DFT results

1. KTlBr4 [P212121]: DD-r²SCANH with spin-orbit coupling calculated band gap 3.43 eV
2. CuTi₂O₅ [C2/c]: r²SCAN+U net magnetization 0.00 Bohr magnetons per atom
3. TcMn2C [Cmcm]: DFT-r2SCAN site magnetic moment (max.) 2.64 μ_B, saturation magnetic polarisation Js 0.00 T, absolute spin polarisation at the Fermi level 0.00 %, magnetic energy difference ΔE = E_other − EFM (lowest-energy other order) -224.1 meV per magnetic atom
4. InAl₃O₆ [Pnma]: DFT-HSE06 net magnetization 0.00 Bohr magnetons per atom
5. BeSiN₂ (beryllium silicon nitride) [Cm]: DFT-r2SCAN volume 8.4 Å³ per atom; vs observed: BeSiN2 (Pna21): volume 8.36 Å³/atom (diffraction)
6. La₂FeTiPN₃ (101) surface [P4/nmm]: DFT-r2SCAN γ_surf 1.27 J/m²
7. BiTiRuO₆ [P312]: DFT-r2SCAN net magnetization 0.00 Bohr magnetons per atom
8. Ag₂HfTiO₅ [I4/mmm]: DFT-r2SCAN crystallographic density Dx 7.21 g/cm³, signed distance to the hull of all other phases (positive above) 236 meV/atom, cohesive energy per atom 5.63 eV atom⁻¹
9. W₄Si (110) surface [I4/m]: DFT-r2SCAN electron work function 4.24 eV
10. LiBiS₂ [R3̄m]: DFT-HSE06 calculated minimum direct energy gap 1.99 eV
11. Sr₂ZnCoO₄ [P3₁21]: DFT-HSE06 E_f -2.12 eV atom⁻¹
12. AlB₃C₃ [P6₃22]: a learned potential, on a structure that the potential relaxed and DFT didn't V_MLIP (MLIP-relaxed geometry, not DFT-relaxed) 8.74 Å³ per atom, formation energy from a machine-learning potential on its own relaxed structure without DFT relaxation -0.042 eV atom⁻¹, energy relative to competing phases from a machine-learning potential, on a geometry optimized with the potential but not with DFT 107 meV/atom
13. Rh₃RuO₈ [Immm]: DFT-r2SCAN (remark: the magnetic order is undecided) net magnetization 0.00 Bohr magnetons per atom
14. CuSc₂TaN₄ [P3̄m1]: DFT-r2SCAN volume 12.3 Å³ per atom
15. Ca₃Ag₄Si₃ [P2₁/c]: DFT-r2SCAN E_f -0.37 eV atom⁻¹
16. In₃Te₄I [C2]: r²SCAN+rVV10 crystallographic density Dx 5.45 g/cm³, signed distance to the hull of all other phases (positive above) 41 meV/atom, cohesive energy per atom 2.85 eV atom⁻¹
17. VRu₃Si₂ (010) surface [Cmcm]: DFT-r2SCAN γ_surf 1.89 J/m²
18. ZrN₂O₅ [P2]: r²SCAN+rVV10 E_f -1.41 eV atom⁻¹
19. Zn7Fe22O40 [Cm]: r²SCAN+U E_f -1.69 eV atom⁻¹
20. BaSO₄ (barium sulfate) [P4̄3m]: DFT-r2SCAN volume 16.8 Å³ per atom; vs observed: BaSO4 (Pnma): volume 14.45 Å³/atom (diffraction)
21. HgP2 [P-3m1]: DFT-HSE06 (remark: without spin-orbit coupling) calculated band gap 0.14 eV
22. HfZrSnO₅ [Cmc2₁]: r²SCAN+rVV10 crystallographic density Dx 6.41 g/cm³, signed distance to the hull of all other phases (positive above) 250 meV/atom, cohesive energy per atom 6.79 eV atom⁻¹
23. Sr₂Cu₂IrO₅ [C2/c]: DFT-r2SCAN volume 13.8 Å³ per atom
24. Mg₃O₂(TeO₃) [P1̄]: r²SCAN+rVV10 calculated minimum direct energy gap 3.18 eV